Simulation summary

In$_{2}$GaAlSe$_{6}$ [Cm] | DFT (PBEsol) | hole conductivity effective mass (directional harmonic mean): 0.566 m0
Ta2NbSi6 [C222], +1% biaxial strain in the (001) plane | SevenNet-l3i5 (machine-learned potential) | average volume per atom: 14.9 Å³/atom
Ga$_{3}$AlAs$_{2}$Bi$_{2}$ [P3m1] | DFT (PBE) | mass density: 5.893 g/cc | average distance from each atom to its closest neighbor: 2.575 Å | a: 4.293 Å | unit-cell parameter c: 14.19 Å | mean distance between the bismuth site and the 4 closest atoms: 2.726 Å
Pt3Pd3Si2 [Pmmm] | PET-OMat-S (machine-learned potential) | average volume per atom: 14.7 Å³/atom
La$_{2}$O$_{3}$ [P$\bar{3}$m1], -2.4% (10$\bar{1}$0) biaxial strain | PET-MAD-S 1.6 (machine-learned potential) | lowest optical phonon frequency at Γ (imaginary shown as negative): 92.85 cm⁻¹
dhcp Pd, +3% (0001) biaxial strain | DFT (PBE) (remark: without LO-TO splitting) | top zone-centre optical mode: 210 cm⁻¹
antifluorite Li$_{2}$S, (110) biaxial strain, ε$_{∥}$ = +3.6%, ε$_{⊥}$ = 0 | revPBE+D3(BJ) | energy relative to the unstrained structure: 12.76 meV atom⁻¹ | avg. in-plane stress (+ = tension): 3.788 GPa
MoReS4 [P-6m2] | DFT-LDA (remark: doubtful: it includes the strain energy of another functional's geometry) | heat of formation: -0.72 eV atom⁻¹
Pt$_{2}$NiIn [C2/m] | rSCAN (remark: doubtful: it includes the strain energy of another functional's geometry) | heat of formation: -0.22 eV atom⁻¹
Au$_{5}$Sn [R32] | TPSS | electronic DOS in a window of about ±0.2 eV centered on the Fermi energy: 0.284 states/eV per atom
MnP-type FeAs | PET-OMat-S (machine-learned potential) (remark: not the ground state) | average volume per atom: 13.4 Å³/atom [experiment: volume 13.81 Å³/atom (diffraction)]
CdHgBr$_{4}$ [P$\bar{4}$m2] | GW (G0W0@PBE) | computed minimum direct energy gap: 3.074 eV
Li$_{2}$SbOF$_{5}$ [P3$_{1}$], +1.6% (0001) biaxial strain | MACE-MPA-0 (machine-learned potential) | energy relative to the unstrained structure: 1.390 meV atom⁻¹ | avg. in-plane stress (+ = tension): 1.122 GPa
Ba$_{3}$ZrTi$_{2}$O$_{9}$ [P4mm], -3.6% (001) biaxial strain | rigid-ion Morse (force field) (remark: doubtful) | energy relative to the unstrained structure: 36.80 meV atom⁻¹ | avg. in-plane stress (+ = tension): -13.00 GPa
TiO$_{2}$ [P6$_{2}$22] | r2SCAN meta-GGA | ε(0): 7.8 [experiment: TiO2 (phase not stated): static permittivity 104 (ceramic, at 3 GHz)]
La$_{2}$TiNbO$_{7}$ [Ama2] | MACE-MPA-0 (machine-learned potential) (remark: without LO-TO splitting) | top zone-centre optical mode: 657 cm⁻¹
LiAgCl$_{2}$ [R$\bar{3}$m], uniaxially strained by -3% along [0001] | DFT (PBE) | average volume per atom: 19.6 Å³/atom
NaLaTi$_{2}$O$_{6}$ [P4/mmm], lattice parameters set to NaLaZr$_{2}$O$_{6}$ values | DFT (PBEsol) | computed band gap: 1.54 eV
zinc-blende CdTe [F$\bar{4}$3m], lattice parameters set to HgTe values | WC | bulk modulus: 38 GPa [experiment: unstrained CdTe (zincblende, F-43m): bulk modulus 42.4 GPa]
WReS$_{2}$Te$_{2}$ [P$\bar{6}$m2], under an applied pressure of 1 GPa | r2SCAN+rVV10 | electronic DOS in a window of about ±0.2 eV centered on the Fermi energy: 0.302 states/eV per atom
wurtzite ZnO [P63mc] | HSEsol | computed minimum direct energy gap: 2.304 eV [experiment: band gap 3.44 eV]
GaN [P$\bar{6}$m2] | DFT (PBEsol) | average volume per atom: 10.0 Å³/atom [experiment: GaN (P63mc): volume 11.52 Å³/atom (diffraction)]
Au2In [P63/mmc] | PET-OMat-S (machine-learned potential) | average volume per atom: 19.8 Å³/atom
TiNb$_{3}$Ru$_{4}$ [Cmmm], uniaxially strained by -1% along [100] | DFT (PBEsol) | electronic DOS in a window of about ±0.2 eV centered on the Fermi energy: 1.043 states/eV per atom